DFT results

compound & space group & case & theory & remark & result & experimental value \\
\hline
Ge$_2$Bi$_2$Se$_5$ & - & two-dimensional (2D) nanosheet, +1% equibiaxial in-plane strain & HSE06 & doubtful: the cell may not be fully relaxed & height between the outermost atoms 13.36 Å & - \\
LiBi2NbO6 & R3 & - & MACE-MPA-0 (machine-learned potential) & - & lowest optical phonon at the zone centre (negative if imaginary) 74.65 cm⁻¹ & - \\
Pd$_3$Co & P6$_3$/mmc, no. 194 & - & r²SCAN-L & - & density of states within about 0.2 eV of the Fermi level 1.151 states/eV per atom; spin polarisation near the Fermi level -73.01 %; largest spin moment on one atom 2.164 μB & Pd3Co (phase not stated): ordered moment = 2 μB (for Co, neutron diffraction) \\
W2O3I2Br2 & P1 & - & rev-vdW-DF2 & - & formation energy -1.40 eV/atom & - \\
acetic acid (C$_2$H$_4$O$_2$) & Pna2$_1$, no. 33 & - & DD-RSH-CAM & - & calculated band gap 10.69 eV & - \\
ZrHfSe2Te2 & P2/m & - & r²SCAN+rVV10 & - & formation energy -1.27 eV/atom & - \\
YZrN2 & P4/mmm & - & PET-OMat-S (machine-learned potential) & - & bulk modulus 191 GPa & - \\
Ga$_5$Sb$_3$N$_7$As & P3m1, no. 156 & - & rVV10 & - & volume 16.4 Å³/atom & - \\
SnReS$_4$ & C2/m, no. 12 & 6 GPa & optB86b-vdW & - & density of states within about 0.2 eV of the Fermi level 0.573 states/eV per atom; largest spin moment on one atom 0.000 μB & - \\
Zr2Co2Sn & P4/mbm & - & MACE-MPA-0 (machine-learned potential) & - & elastic constant C44 62.61 GPa; Poisson's ratio (Hill average) 0.341; longitudinal speed of sound in a polycrystal 4.933 km/s; transverse speed of sound in a polycrystal 2.422 km/s; elastic Debye temperature 315.7 K & - \\
NaVO$_2$ & P2/c, no. 13 & - & PBEsol & - & density of states within about 0.4 eV of the Fermi level 0.567 states/eV per atom; largest spin moment on one atom 1.314 μB & NaVO2 (C2/m): ordered moment = 0.98 μB (powder, for V) \\
KMg$_2$BO$_3$F$_2$ & R32, no. 155 & - & r²SCAN+D3(BJ) & doubtful: it includes the strain energy of another functional's geometry & formation energy -3.01 eV/atom & - \\
InBr$_2$I & P6$_3$/mmc, no. 194 & - & PBEsol & doubtful: it relaxed to a cell whose proportions differ from the given one's by over 8%; without LO-TO splitting & highest zone-center phonon 201 cm-1 & - \\
chalcopyrite AgAlSe2 & I-42d & -1% biaxial strain in the (001) plane & HSE06 & - & strain normal to the (001) plane 1.405 % & - \\
TiIrGe & P-62m & - & HSE06 & - & calculated band gap 0.00 eV & TiIrGe (Pnma): band gap = 0 eV (a metal, no gap) \\
Ti$_2$MoGe$_6$ & C222, no. 21 & -0.5% (001) biaxial strain & HSE06 & - & volume 15.2 Å³/atom & - \\